HISS run on Be1 Hg3 S4 (I-42m), +1% biaxial strain in the (001) plane, other dimensions held finished: computed minimum direct band gap = 1.817 eV, ΔE vs. the undeformed cell = 2.146 meV per atom, avg. in-plane stress (+ = tension) = 1.535 GPa
LAK run on ordered In0.75Ga0.25P (R3m) finished: computed minimum direct band gap = 1.337 eV; vs experiment: In0.75Ga0.25P (P63mc): band gap = 1.6 eV (nanostructure, 10 K, photoluminescence assigned to band-to-band emission)
HSE03 run on PdTl2F6 (Fm-3m), -0.75% uniaxial strain along [110] finished: computed minimum direct band gap = 2.709 eV
r2SCAN meta-GGA run on As1 La2 Nb1 O8 (I-4m2), -1% biaxial strain in the (100) plane finished: computed minimum direct band gap = 4.985 eV
r2SCAN+D3(BJ) run on alpha-NaAlO2 (R-3m) finished: computed minimum direct band gap = 6.139 eV
HSE06 hybrid DFT run on ordered Cd0.5Zn0.5Se (R3m), +2% biaxial strain in the (0001) plane finished: computed minimum direct band gap = 1.676 eV, ΔE vs. the undeformed cell = 5.758 meV per atom, avg. in-plane stress (+ = tension) = 1.892 GPa; vs experiment: unstrained Cd0.5Zn0.5Se (alloy, F-43m): band gap = 2.1 eV (experimental value quoted from Adachi's 2009 compilation)
r2SCAN meta-GGA run on Ge1 O4 Pt1 (I4_1md) finished: computed minimum direct band gap = 1.414 eV
HSE06+D3(BJ) run on Al1 S1 Se1 Tl1 (Pm) finished: computed minimum direct band gap = 0.922 eV, directionally averaged hole effective mass (harmonic mean) = 0.305 m0
HSE06 hybrid DFT run on RbK3Na4S4 (I4mm), +1.8% shear strain between [100] and [001] finished: computed minimum direct band gap = 3.524 eV
HISS run on Br1 F5 (Cmc2_1), at 4.5 GPa finished: computed minimum direct band gap = 5.804 eV
GW (G0W0@HSE06) run on K2 O5 S1 Se1 (P1) finished: computed minimum direct band gap = 7.622 eV
DD-RSH-CAM run on O4 Si1 Zr1 (I-4m2) finished: computed minimum direct band gap = 6.499 eV